First-principles data

We ran r²SCAN+U on KFe2O4 (C2/m) (remark: the magnetic order is undecided) and found that its largest atomic moment is 3.95 μB, its magnetisation is 0.73 T and its lead of parallel spins over the best other order is -24 meV per magnetic atom. When vacancy-ordered double perovskite cesium hexachlorozirconate is calculated with DFT (r2SCAN), the density is 3.26 g/cm³, the energy above competing phases is -162 meV/atom and the cohesive energy is 3.98 eV/atom. When it is measured, the density is 3.33 g/cm³ (cubic). We ran r²SCANh on BC2N (Pmm2) and found that its net magnetic moment is 0.00 μB per atom. When Fe6Co3Sn7 (R-3m) is calculated with DFT (PBE), the density is 8.42 g/cm³, the energy above competing phases is 10 meV/atom, the cohesive energy is 4.19 eV/atom and the states at Fermi level is 0.34 per eV per atom. When CsAl3F10 (C2/m) is calculated with r²SCAN+rVV10, the net magnetic moment is 0.00 μB per atom. When cesium hexafluorobismuthate (F-43m) is calculated with DFT (r2SCAN), the net magnetic moment is 0.00 μB per atom. When Ba2SrV2O8 (R3m) is calculated with r²SCAN+rVV10, the net magnetic moment is 0.00 μB per atom. When ordered Cs0.5Li0.5Cl (P4/nmm) is calculated with r²SCAN0, the calculated least direct gap is 7.82 eV, the density is 3.09 g/cm³ and the energy above competing phases is 8 meV/atom. We ran hybrid DFT (HSE06) on KI7O18 (P3) and found that its calculated band gap is 4.06 eV. When ordered Sn0.5Ge0.5S (Pm) is calculated with optB86b-vdW, the formation energy is -0.42 eV per atom. We ran hybrid DFT (HSE06) on CaZrSe2 (P6_3/mmc) and found that its formation energy is -1.73 eV per atom. We ran DFT (PBE) on K2LiGaP2 (Ibam) and found that its net magnetic moment is 0.00 μB per atom. We ran r²SCAN+rVV10 on RbAgAl2Se4 (P2) and found that its net magnetic moment is 0.00 μB per atom. We ran DFT (r2SCAN) on Rb3Mn4Fe2Sb6 (C2/m) and found that its density is 4.99 g/cm³, its cohesive energy is 2.98 eV/atom and its states at Fermi level is 0.615 per eV per atom. We ran r²SCAN+U+rVV10 on chromium difluoride (Pca2_1) and found that its volume is 12.9 Å³ per atom. In the lab, CrF2 (P21/c) shows a volume of 12.96 Å³/atom (diffraction). When Fe3O2F5 (Cc) is calculated with r²SCAN+U, the volume is 11.2 Å³ per atom.